Calculated properties

Formula, Symmetry, Case, experiment, Theory, Remark, Result
MoPt2Se8Ta, #187, under uniaxial strain of +0.8% in the [1-100] direction, -, r2SCAN+rVV10, -, average volume per atom 21.7 Å³/atom
KLaCr2O6, P4/mmm, at 2 GPa, -, PBEsol, -, electronic density of states near the Fermi level (within about 0.2 eV) 0.516 states/eV per atom; spin polarization around the Fermi energy 98.89 %; largest local magnetic moment (spin contribution) 1.899 μ_B
tungsten disulfide (WS2), -, "2D sheet, uniaxial strain of +4.5% parallel to the shortest primitive vector", -, MACE-MPA-0 (machine-learned potential), -, frequency of the lowest Γ-point optical mode (negative values denote imaginary frequencies) 252.4 cm^-1
bismuth antimonate (BiSbO4), #14, -, "BiSbO4 (C2/c): highest zone-centre phonon 783 cm⁻¹ (powder, Raman)", PBE+D4, without LO-TO splitting, maximum zone-center phonon frequency (no LO-TO splitting) 705 cm^-1
In3Al3PAs5, Cm, -1.5% uniaxial strain along [001], -, PBEsol, -, calculated energy gap 0.72 eV
ε-indium monoselenide, -, "biaxially strained by +2% in the (0001) plane, cell otherwise fixed", -, PBE+D3(BJ), -, strain energy 5.100 meV atom⁻¹; mean in-plane stress σ∥ (positive = tensile) 1.594 GPa
ReW, #65, (100) plane strained biaxially by -1%, -, EAM (force field), without LO-TO splitting, maximum zone-center phonon frequency (no LO-TO splitting) 226 cm^-1
tetragonal BaTiO3, P4mm, -2% uniaxial strain along [001], "unstrained BaTiO3 (P4mm): electronic permittivity 5.4, refractive index 2.39 (single crystal, wavelength not explicitly stated); unstrained BaTiO3 (tetragonal, P4mm): size of the birefringence 0.055 (single crystal, at 589 nm, 298 K, optically negative, nc < na)", PBE, -, frequency of the lowest Γ-point optical mode (negative values denote imaginary frequencies) -167.1 cm^-1; mean clamped-ion dielectric constant 5.983; directionally averaged long-wavelength refractive index 2.446; signed birefringence (nε − nω) -0.197
zirconium titanate (ZrTiO4), #13, (010) plane strained biaxially by -1%, "unstrained ZrTiO4 (alloy, Pbcn): band gap 3.65 eV (diffuse reflectance at room temperature)", HSE06, -, calculated Eg (direct) 4.428 eV
rock-salt strontium oxide, #225, -, band gap 5.7 eV, GW (G0W0 from PBE), -, calculated energy gap 4.94 eV
orthorhombic tridymite (silica), #20, "uniaxial [100] strain of +1%, laterally clamped", "SiO2 (amorphous): electron mass 0.5 m_e (film, tunnelling effective mass, thermally grown thin oxide, Fowler-Nordheim tunnelling)", r2SCAN, -, CBM effective mass 0.55 m_e
Ge2N2O, #36, under uniaxial strain of +2.4% in the [001] direction, -, HSE06@PBE, -, calculated Eg (direct) 3.951 eV
Co3Fe, #12, -, -, PBE, -, E_form 0.02 eV/atom
GeSnS2Se2, -, sheet, -, PBEsol, -, directionally averaged hole effective mass (harmonic mean) 0.404 m_e
Ti8CN3, P2/m, +4.5% uniaxial strain along [010], -, PET-MAD-S 1.6 (machine-learned potential), -, strain energy 23.95 meV atom⁻¹; stress along the uniaxial loading direction (positive for tension) 13.01 GPa
La2Cl3I3, Amm2, -0.75% uniaxial strain along [100], -, PBE+D3(BJ), -, first-shell I bond distance (max.) 3.893 Å; average transverse strain 0.170 %
CaO6SnSrTi, #47, -, -, LDA+U, -, directionally averaged hole effective mass (harmonic mean) 1.078 m_e
C2N2Nb3Zr, #156, -, -, r2SCAN, -, average volume per atom 11.3 Å³/atom
Pd4GeSi, P-6m2, at 2.5 GPa, -, WC, -, electronic density of states near the Fermi level (within about 0.2 eV) 0.461 states/eV per atom
ClI2K3, #164, (11-20) plane strained biaxially by +1.2%, -, r2SCAN, -, lattice strain perpendicular to the (11-20) planes -0.933 %
CGe4Pb4Sn, #160, -, -, MS2, -, E_form 0.58 eV/atom
KF, Fm-3m, at 12 GPa, "KF (NaCl structure, Fm-3m) at ambient pressure: band gap 11.0 eV (approximate value)", optB88-vdW, -, calculated energy gap 7.48 eV
LiBaLaHf3O9, P3m1, -, -, PBE, -, average volume per atom 14.3 Å³/atom
BrCsF, #139, -, -, LDA, -, average volume per atom 27.6 Å³/atom